DFT (r2SCAN) gives wurtzite SiGe in P6$_{3}$mc (at a pressure of 2 GPa) a volume of 20.8 Å³ per atom.
PBE+U predicts that Cs3 F5 Mn1 in P4/mbm has a volume of 24.7 Å³ per atom.
DFT (LDA) gives Sb in Pm-3m a volume of 28.5 Å³ per atom. In the lab, it shows a volume of 31.55 Å³/atom (diffraction).
PBE+D3(BJ) gives Nb1 S4 Sc1 in P2/m (+0.75% (100) biaxial strain) a volume of 20.0 Å³ per atom.
PBE+D4 gives NaAg2PS4 in I-4 a volume of 22.3 Å³ per atom.
rev-vdW-DF2 gives hexagonal GeSb$_{4}$Te$_{7}$ in P-3m1 a volume of 31.6 Å³ per atom.
DFT (PBE) gives Ti2CN in P3m1 a volume of 9.9 Å³ per atom.
DFT (r2SCAN) gives C1 Hf1 N1 Ti1 in R3m a volume of 11.0 Å³ per atom.
PET-OMat-S (machine-learned potential) gives Ag1 Ga1 Y2 in P4/mmm a volume of 23.6 Å³ per atom.
rigid-ion Morse (force field) gives Ba2 O9 Sn1 Sr1 Zr2 in P3m1 a volume of 14.4 Å³ per atom.
CHGNet 0.3.0 (machine-learned potential) gives Na2 Ni1 O4 Ti1 in P2/m (+0.75% (100) biaxial strain) a volume of 10.9 Å³ per atom.
DFT (PBE) predicts that P4 Si3 in P6$_{3}$/m has a volume of 21.8 Å³ per atom.